[DD-r2SCANH with spin-orbit coupling] BiSr₄AsO (#107): theoretical E_gap = 1.6 eV
[r2SCAN+rVV10] RhAgS₂ (#160): theoretical E_gap = 0.8 eV
[HSE06 with spin-orbit coupling] barium metaniobate (BaNb₂O₆) (#51): theoretical E_gap = 3.3 eV; vs measured: BaNb2O6 (C2221): band gap = 3.84 eV (powder, diffuse reflectance)
[r2SCAN+rVV10] Ti₃Se₂S₄ (#156): theoretical E_gap = 0.0 eV
[DD-RSH-CAM with spin-orbit coupling] langbeinite-type Be₃Ca₂Cs₂F₁₂: theoretical E_gap = 14.0 eV
[HSE06] Sr3Sc4O9 (R3): theoretical E_gap = 5.1 eV
[r²SCAN] SrAs₂O₆ (#162): theoretical E_gap = 4.4 eV
[HSE06] Na₄TeO₅ (#2): theoretical E_gap = 4.0 eV